the Rh5Pt2(101) surface (space group I4/mmm) (8.0-Å-thick slab) was studied in DFT (PBEsol), where its workfunction equals 4.99 eV.
the Y5RhPd4(101) surface (space group P4/mmm) (6.8-Å-thick slab) was studied in vdW-DF3-opt2 (remark: doubtful: it includes the strain energy of another functional's geometry), where its γ_surf equals 1.56 J m-2.
S substituting for Te (site 3 of 3) in Zr5Te6 (space group P-3m1) (1 in 18) was studied in r2SCAN meta-GGA, where its D(E) averaged from about 0.4 eV below to about 0.4 eV above EF equals 0.548 states/eV per atom.
the TlCdBr3(010) surface (space group Pnma) (8.2-Å-thick slab) was studied in HISS (remark: doubtful: a label or description may not fit the structure that was computed), where its calculated energy gap equals 4.96 eV.
Within HSE06 hybrid DFT, a neutral missing Ir atom (v_Ir) in IrGe2 (space group Fm-3m) (germanium-rich, 24 atoms/cell) (remark: doubtful: it includes the strain energy of another functional's geometry) is found to have a defect formation energy of 1.40 eV.
the YAu8Al2(110) surface (space group C2/m) (8.1-Å-thick slab) was studied in SG4, where its workfunction equals 4.79 eV.
ScAuGa (space group P6_3/mmc) was studied in HSE06 hybrid DFT, where its D(E) averaged from about 0.2 eV below to about 0.2 eV above EF equals 0.365 states/eV per atom.
Within mBEEF, PtNi4CuAl6 (space group P4mm) is found to have a D(E) averaged from about 0.4 eV below to about 0.4 eV above EF of 0.333 states/eV per atom.
Within MS-PBEl, Ta2Si (space group I4/mcm) is found to have a D(E) averaged from about 0.4 eV below to about 0.4 eV above EF of 0.578 states/eV per atom.
Within r2SCAN+rVV10, ordered Sn1.5Ge1.5Cl8 (space group P1) is found to have an E_f of -1.03 eV/atom.
the TiCoAl(001) surface (space group Cmcm) (8.0-Å-thick slab) was studied in HSE12s, where its workfunction equals 4.23 eV.
the Cd3HgS3Se(010) surface (space group Cm) (6.3-Å-thick slab) was studied in r2SCAN meta-GGA, where its E_vac − E_CBM equals 4.06 eV.
Within r2SCAN meta-GGA, the MgAg2TeSe4(110) surface (space group Imma) (11.1-Å-thick slab) is found to have a D(E) averaged from about 0.2 eV below to about 0.2 eV above EF of 0.401 states/eV per atom.
The (110) surface of ZrAg5 (space group P4/mmm) (8.3 Å film) was studied in HISS, where its calculated energy gap equals 0.00 eV.
Within vdW-DF2, Sc2Pd2Pt2Zn3 (space group Cm) (remark: doubtful: it includes the strain energy of another functional's geometry) is found to have an energy of mixing ΔE_mix (reference states: Sc2Pt4Zn3 and Sc2Pd4Zn3, both in space group C2/m) of -13.21 meV per atom.
Ag2Zn2AlGaSe6 (space group P1) was studied in HSE06 hybrid DFT, where its ΘD (elastic) equals 238.9 K.
Within DFT-LDA, Co7NiCu4 (space group P3m1) is found to have a D(E) averaged from about 0.4 eV below to about 0.4 eV above EF of 0.955 states/eV per atom, a spin polarization near the Fermi level of -23.73 % and a maximum site-projected spin moment of 1.492 μ_B.
A neutral missing F atom (v_F) in Cs2KMoF6 (space group Fm-3m) (30 atoms per supercell, pure elements as reference) was studied in r2SCAN meta-GGA, where its defect formation energy equals 5.81 eV.
LaMnSiN (space group P4/nmm) was studied in r2SCAN meta-GGA, where its D(E) averaged from about 0.4 eV below to about 0.4 eV above EF equals 0.552 states/eV per atom, its spin polarization near the Fermi level equals -31.43 % and its maximum site-projected spin moment equals 2.440 μ_B.
Within HSE06 hybrid DFT, the (010) surface of MgTi4N5 (space group Immm) (6.3 Å film) is found to have a workfunction of 2.69 eV.
Within r2SCAN+SOC, the ordered Hf0.25Zr0.75N(110) surface (space group P4/mmm) (11.4-Å-thick slab) (remark: doubtful) is found to have a D(E) averaged from about 0.2 eV below to about 0.2 eV above EF of 0.301 states/eV per atom.
A neutral Ba vacancy (site 1 of 2) in Ba3Sc2NbO9 (space group P-3m1) (30-atom cell) was studied in r2SCAN meta-GGA, where its mean outward displacement of first-shell atoms from the defect site equals 0.041 Å and its largest host-atom relaxation distance equals 0.114 Å.
Within DFT (PBEsol), NbFeNi2 (space group I4/mmm) is found to have a D(E) averaged from about 0.4 eV below to about 0.4 eV above EF of 0.808 states/eV per atom, a spin polarization near the Fermi level of -46.97 % and a maximum site-projected spin moment of 1.702 μ_B.
Ti3Rh4In (space group C2/m) was studied in r2SCAN meta-GGA, where its volume per atom equals 15.4 A^3/atom.
Within DFT (PBEsol), strontium tellurate (space group P2/c) is found to have a minimum optical phonon frequency ω_min at the Γ point (imaginary modes negative) of 47.83 cm^-1.
Within r2SCAN+rVV10, BN (space group Fmm2) is found to have a volume per atom of 8.9 A^3/atom. In the lab, BN (F-43m) shows a volume of 5.91 Å³/atom (diffraction).
the Sr2HgAsSb(010) surface (space group Cmc2_1) (16.7-Å-thick slab) was studied in HSEsol, where its calculated energy gap equals 0.69 eV.
Within optB88-vdW, a neutral missing Ag atom (v_Ag) (13-fold site) in Mg5Ag5Zn2 (space group C2/m) (36-atom supercell) is found to have a D(E) averaged from about 0.4 eV below to about 0.4 eV above EF of 0.300 states/eV per atom.
Within GW (G0W0@r2SCAN), a neutral Ca vacancy in CaTa2O6 (space group C2/m) (36-atom cell) (remark: doubtful) is found to have a calculated largest eigenvalue gap in the neighborhood of the Fermi level of 2.779 eV. In the lab, undoped CaTa2O6 (phase not stated) shows a band gap of 4.0 eV.
Within HSE06+D3(BJ), an As substitutional on Se (As_Se) in AlSeI (space group C2/m) (1 out of 12) (remark: doubtful) is found to have a net μ_spin per cell of 0.000 μ_B and a maximum site-projected spin moment of 0.100 μ_B.
Within r2SCAN+SOC, the SrLa2Sn2(100) surface (space group P4/mbm) (13.5-Å-thick slab) is found to have a D(E) averaged from about 0.2 eV below to about 0.2 eV above EF of 0.645 states/eV per atom.
Within r2SCAN meta-GGA, Ni3In4 (space group C2/m) is found to have an a-axis lattice constant of 12.31 Å, a cell length b of 4.143 Å, a unit-cell edge length c of 5.172 Å, a crystal density of 8.430 g cm⁻³, an average distance from each atom to its closest neighbor of 2.593 Å and a conventional unit-cell parameter β of 108.4 deg.